Task: estimate the DFT-PBEsol result for ordered Sn0.25Ge0.25Si0.5O2 (Pm).
Answer: calculated smallest direct gap 2.302 eV

Task: estimate the rSCAN result for chromium orthovanadate (Imma).
Answer: net magnetic moment 0.50 μB/atom

Task: estimate the hybrid DFT (HSE06) result for Ga2TeSe (P-6m2) (+2% uniaxial strain along [11-20], other dimensions held).
Answer: calculated band gap 0.71 eV
In experiments on GaTe0.5Se0.5 (alloy, monoclinic, C2/m), the band gap is 1.8 eV (nanostructure, photoluminescence).

Task: estimate the MACE-MPA-0 (machine-learned potential) result for MgNi3O4 (R-3m) (at 6 GPa).
Answer: volume 9.3 Å³/atom

Task: estimate the r²SCAN+D3(BJ)-ATM result for WSeTe (P63mc).
Answer: static dielectric constant 13.7

Task: estimate the DFT-PBE result for CrRuCN (R3m).
Answer: density 7.650 g/cm³, mean distance to the nearest neighbour 1.988 Å, lattice constant a 3.028 Å, lattice constant c 14.69 Å and mean distance from the Ru site to its 6 nearest neighbours 2.205 Å

Q: What does revPBE give for the Li-Mg-Zr compound LiMg14Zr (Amm2) (remark: doubtful: it includes the strain energy of another functional's geometry)?
A: The formation energy is 0.03 eV/atom.

Task: estimate the DFT (r2SCAN) result for ε-FeSi-type nickel monosilicide (+1.6% (001) biaxial strain).
Answer: volume 11.2 Å³/atom
Experimentally, unstrained NiSi (Pnma) has a volume of 12.15 Å³/atom (diffraction).

Task: estimate the DFT-PBEsol result for delta-TaN (Fm-3m).
Answer: density of states within about 0.2 eV of the Fermi level 0.406 states/eV per atom and mean Fermi velocity 9.734 10⁵ m/s

Q: What does DFT (LDA) give for ZnC2Se2 (Pc) (at 4 GPa)?
A: The volume is 14.0 Å³/atom.

Q: What does PBE+D4 give for gray arsenic (uniaxial strain ε = +2.4% along [1-100])?
A: The lowest optical phonon at the zone centre (negative if imaginary) is 144.4 cm⁻¹.

Q: What does DFT (LDA) give for Li2N2S3O3 (C2) (-1% uniaxial strain along [100])?
A: The volume is 12.5 Å³/atom.